Computed values

Crystal	Space group	Case	Theory	Remark	Result	measured
cuprostibite (Cu2Sb)	-	Ni on the Cu site (12-fold site), -1.5% biaxial strain in the (001) plane, 1/16 doping	r²SCAN+rVV10	-	electronic DOS in a window of about ±0.4 eV centered on the Fermi energy 0.309 states/eV per atom	-
monoclinic AsPTa	No. 12	(110) facet, film thickness 12.3 Å	r²SCAN+rVV10	-	WF 5.2 eV	-
orthorhombic HfO4Zr	No. 59	(010) facet, film thickness 7.2 Å	r²SCAN	doubtful: it includes the strain energy of another functional's geometry	surface energy 1.2 J/m^2	-
orthorhombic Sb2Se3	No. 62	two-dimensional crystal, 1 ML	LDA	-	IP 5.4 eV	Sb2Se3 (orthorhombic, Pbnm setting, Pnma): ionisation energy = 5.13 eV ((100) face, XPS valence band edge and secondary electron cut-off)